Computed values

As measured, Sn (I41/amd) has a volume of 27.05 Å³/atom (diffraction). PBEsol predicts that Sn [Ia-3] has a volume of 33.3 Å³/atom.